First-principles data

[HSE06] Be4HfN4 in R3m: calculated electronic band gap = 2.67 eV
[r2SCAN] BaO5RaW in Pnma: volume = 15.8 Å3/atom
[G₀W₀@r2SCAN] TiO(SO4)·H2O in P212121: smallest direct quasiparticle gap from G0W0 on top of r2SCAN = 4.94 eV, minimum direct gap minus fundamental gap from G0W0 on top of r2SCAN = 0.01 eV
[r2SCAN+U] Al8Co3MgO16 in P-4m2: E_form = -2.96 eV/atom
[HSE06+D3] Cd7ClHOS6Se2Zn2 in P21/m: calculated electronic band gap = 2.26 eV
[r2SCAN] Co3Ni2Ge3B in P63/mcm: bulk modulus = 170 GPa
[r2SCAN+rVV10] rock-salt CaTe in Fm-3m: volume = 32.0 Å3/atom; vs observed: volume = 31.93 Å³/atom (diffraction)
[HSE06] Fe2GeO4 in Fd-3m: maximum local magnetic moment = 3.48 Bohr magnetons, min(E_non-FM) − EFM = -3 meV per magnetic atom; vs observed: ordered moment = 3 μB (for Fe, give or take 0.1, in a non-coplanar order with six propagation vectors, by neutron diffraction, on a single crystal)
[r2SCAN] Pd9TaTi6 in Fmmm: theoretical density = 9.47 g/cc, energy relative to competing phases = 21 meV atom⁻¹, cohesive energy Ec = 5.12 eV/atom, D(EF) = 0.64 per eV per atom
[HSE06] O6Si2Ti in C2/c: calculated electronic band gap = 5.23 eV
[r2SCAN+D4] Y5Cu2O4(OH)2Se2S2 in R-3m: shear modulus = 32 GPa, Young's modulus E = 86 GPa
[r2SCAN] BaF6Sn in R-3: electron effective mass m* = 0.69 m_e
[r2SCAN] Co4SnSb12 in Im-3: volume = 22.4 Å3/atom
[r2SCAN] Hf6Mo2Re6W3Zn in C2: E_form = -0.31 eV/atom
[r2SCAN] Ca3Sc8ThO16 in P21, (001) surface: electron work function = 3.21 eV
[r2SCAN] Nb3Pd7Te2 in P-4m2: E_form = -0.40 eV/atom